DFT results

MgTi2O3 in R-3m, no. 166
functional: r2SCAN
mean atomic volume: 9.4 Å³ per atom

Co4GaGeAs2 in Pm, no. 6
functional: r²SCAN+rVV10
mean atomic volume: 12.9 Å³ per atom

pyrite-type PtBi2 in Pa-3, no. 205
functional: r²SCAN+rVV10
mean atomic volume: 25.4 Å³ per atom
lab value: volume = 25.08 Å³/atom (diffraction)

BiAlS3 in Ama2, no. 40
functional: r²SCAN+rVV10
mean atomic volume: 25.6 Å³ per atom

LuBi3O6 in Cm, no spin
functional: r²SCAN+U
mean atomic volume: 16.4 Å³ per atom

CsLa2CuTeSe3 in Cmcm, no. 63
functional: r²SCAN+rVV10
mean atomic volume: 31.5 Å³ per atom

Cu3O2(O2) in P-1, no. 2
functional: r²SCAN+U+rVV10
mean atomic volume: 9.9 Å³ per atom

YAlSb in P4/nmm, no. 129
functional: r2SCAN
mean atomic volume: 25.1 Å³ per atom

LiNbF6 in R-3, no. 148
functional: r²SCAN+rVV10
mean atomic volume: 12.3 Å³ per atom

Al2Cr2Se5 in P6_3/mmc, no. 194
functional: r²SCAN+rVV10
mean atomic volume: 22.5 Å³ per atom

HfCo3 in Pm-3m, no. 221
functional: r2SCAN
mean atomic volume: 12.7 Å³ per atom

In2Ge2S5 in P-3m1
functional: r²SCAN+rVV10
mean atomic volume: 21.2 Å³ per atom

MgCdGe2N4 in Pc, no. 7
functional: HSE06+D3
mean atomic volume: 12.1 Å³ per atom

RbBaBiF6 in P-6
functional: r²SCAN+U
mean atomic volume: 16.4 Å³ per atom

Tb2Pd2Pb in P4/mbm, no. 127
functional: r2SCAN
mean atomic volume: 22.4 Å³ per atom
lab value: volume = 22.15 Å³/atom (diffraction)

Ba4Nb6O19 in I23
functional: r2SCAN
mean atomic volume: 15.3 Å³ per atom

MnU4N8 in P4/mmm, no. 123
functional: r2SCAN
mean atomic volume: 12.1 Å³ per atom

W5Ge2 in I4/mmm, no. 139
functional: r2SCAN
mean atomic volume: 15.5 Å³ per atom

zircon-type LuAsO4
functional: r2SCAN
mean atomic volume: 12.6 Å³ per atom
lab value: volume = 12.53 Å³/atom (diffraction)

RuNbO4 in P-42_1m, no. 113
functional: r2SCAN
mean atomic volume: 11.1 Å³ per atom

CsInS2 in C2, no. 5
functional: r²SCAN+rVV10
mean atomic volume: 31.1 Å³ per atom

Zr4Se3S5 in R3m, no. 160
functional: r²SCAN+rVV10
mean atomic volume: 24.4 Å³ per atom

GaO(NH2) in Pmm2, no. 25
functional: r²SCAN+rVV10
mean atomic volume: 8.5 Å³ per atom

Bi2Mo5O18 in C2
functional: r²SCAN+rVV10
mean atomic volume: 15.5 Å³ per atom

TiV2ReHg2 in P4/nmm, no. 129
functional: r2SCAN
mean atomic volume: 17.4 Å³ per atom

BaSrPd3P3 in Immm, no. 71
functional: r2SCAN
mean atomic volume: 19.9 Å³ per atom

Ca2PbSnSi2O10 in P-1, no. 2
functional: r2SCAN
mean atomic volume: 12.6 Å³ per atom

RbMg6(BF4)F12 in C2/m, no. 12
functional: r2SCAN
mean atomic volume: 13.4 Å³ per atom

GeSi7 in P6_3mc, no. 186
functional: HSE06
mean atomic volume: 20.4 Å³ per atom

MgTiN2 in Fd-3m, no. 227
functional: r2SCAN
mean atomic volume: 9.8 Å³ per atom

Mg4Ti3O10 in P1, no. 1
functional: HSE06
mean atomic volume: 10.9 Å³ per atom

CsAl2Ti2F15 in R-3c, no. 167
functional: r2SCAN
mean atomic volume: 14.4 Å³ per atom